Simulation summary

Task: estimate the MACE-MPA-0+D3(BJ) (machine-learned potential) result for MgGeP$_2$O$_8$ (space group C2/m, No. 12).
Answer: mean atomic volume 11 A^3/atom

Task: estimate the r²SCAN result for Tl$_3$TeCl (space group C2/m, No. 12) (remark: doubtful: it includes the strain energy of another functional's geometry).
Answer: formation energy from the elements -0.6 eV per atom

Task: estimate the SevenNet-l3i5 (machine-learned potential) result for Cs2H6GeO6 (space group R-3) (remark: doubtful: it relaxed to a cell whose proportions differ from the given one's by over 8%).
Answer: VRH shear modulus G 5.27 GPa, isotropic Young's modulus in the Voigt–Reuss–Hill (VRH) scheme 14.14 GPa, elastic stiffness constant C$_{11}$ 34.58 GPa, elastic stiffness constant C$_{12}$ 16.60 GPa, elastic stiffness constant C$_{13}$ 12.08 GPa and elastic stiffness constant C$_{33}$ 11.57 GPa

Task: estimate the MS-PBEl result for Cs$_2$SbOF$_5$ (space group I4mm, No. 107).
Answer: calculated bandgap energy 3.6 eV

Task: estimate the SG4 result for SrCaNBr (space group P-3m1, No. 164).
Answer: electron effective mass m* 0.74 mₑ

Q: What does PET-MAD-S 1.6 (machine-learned potential) give for Y$_2$PdCuAl$_4$ (space group Amm2, No. 38)?
A: The VRH shear modulus G is 49.64 GPa, the isotropic Young's modulus in the Voigt–Reuss–Hill (VRH) scheme is 124.3 GPa, the Poisson's ratio (Voigt–Reuss–Hill average) is 0.252, the longitudinal acoustic velocity (polycrystalline average) is 5.422 km/s, the S-wave velocity of the polycrystalline material is 3.120 km/s and the θ$_D$ from the mean sound velocity is 389.7 K.

Task: estimate the LDA result for Sn$_2$SiGeSe$_6$ (space group R3, No. 146).
Answer: formation energy from the elements -0.2 eV per atom

Task: estimate the HSE06 result for HfFe$_5$ (space group F-43m, No. 216) (+1.2% uniaxial deformation along [110]).
Answer: mean density of states in a window of roughly ±0.2 eV centred on E$_F$ 0.196 states/eV per atom, spin polarization near the Fermi level 30.09 %, largest on-site spin moment 3.180 μ_B, energy difference ΔE with respect to the unstrained lattice 1.396 meV/atom and uniaxial stress σ (positive in tension) 2.642 GPa

Q: What does r²SCAN give for Li$_2$SnI$_4$ (space group C2/m, No. 12)?
A: The low-frequency dielectric constant is 17.

Q: What does optB88-vdW give for Ta$_6$Ag$_3$Au (space group Amm2, No. 38)?
A: The mean density of states in a window of roughly ±0.4 eV centred on E$_F$ is 0.598 states/eV per atom.

Q: What does LDA give for defect chalcopyrite manganese gallium selenide (biaxially strained by -1.2% in the (001) plane)?
A: The largest on-site spin moment is 3.948 μ_B, the energy difference ΔE with respect to the unstrained lattice is 1.146 meV/atom and the average in-plane stress (σ$_{xx}$ + σ$_{yy}$)/2 (tensile > 0) is -0.643 GPa.
In the lab, unstrained MnGa2Se4 (I-4) shows an ordered moment of 4.8 μB (for Mn, neutron powder diffraction at 4.2 and 3 K).

Q: What does PBEsol give for Eu$_2$Fe$_4$AsP$_3$ (space group Amm2, No. 38) (remark: doubtful)?
A: The mean density of states in a window of roughly ±0.2 eV centred on E$_F$ is 0.895 states/eV per atom.